Simulation summary

* cubic silver oxide, NSP calculation: DFT (r2SCAN) calculated band gap Eg 0.24 eV; vs expt.: Ag2O (Pn-3m): band gap 1.34 eV (powder, UV-Vis diffuse reflectance)
* Y2AsO (Pmmn, #59): DFT (r2SCAN) equilibrium crystal shape (ECS) elongation 1.01, Wulff shape flatness 1.23, Wulff area fraction of the main facet family 35 %, area-weighted mean surface energy from the Wulff construction 1.079 J m-2, nanoparticle formation energy (size 5 nm) -2.297 eV per atom, Wulff shape sphericity Ψ 0.94
* Ga2PdLu (Cmcm, #63), (010) surface: RPBE ΔE_H (RPBE) 0.04 eV, ΔE_S (RPBE) -1.86 eV, RPBE adsorption energy difference E_ads(H) − E_ads(S) 1.90 eV
* TiZr2O6 (P4_2/mnm, #136), Pb replacing Zr: r2SCAN, against HSE06's band edges donor ionisation energy (EC − ED) 3.87 eV, acceptor ionisation energy (EA − EV) 2.49 eV, energy separation between the deepest defect level and the nearest band edge 1.71 eV
* kutnahorite (CaMnC2O6): r2SCAN+rVV10 V/N 11.0 Å³/atom
* Zr2Na5F13 (C2/m, #12): r2SCAN+rVV10 mass density 3.48 g/cm^3, decomposition energy (negative if stable) -12 meV/atom, cohesive energy per atom 5.07 eV per atom
* potassium ferrite (Immm, #71): r2SCAN+U mass density 3.17 g/cm^3, decomposition energy (negative if stable) 126 meV/atom
* FeCu15Lu16O48 (P1, #1): r2SCAN+U mass density 8.75 g/cm^3, decomposition energy (negative if stable) 71 meV/atom
* DyCuPb (P63mc): DFT (r2SCAN) V/N 22.2 Å³/atom
* CdAsP (Pna2_1, #33): DFT (r2SCAN) shear modulus μ 26 GPa, Young's modulus (Y) 67 GPa
* U2K3O7 (I4/mmm, #139): DFT (r2SCAN) V/N 16.9 Å³/atom
* Cu2BaGeS4 (P3_121, #152): DFT (r2SCAN) E_f -0.97 eV per atom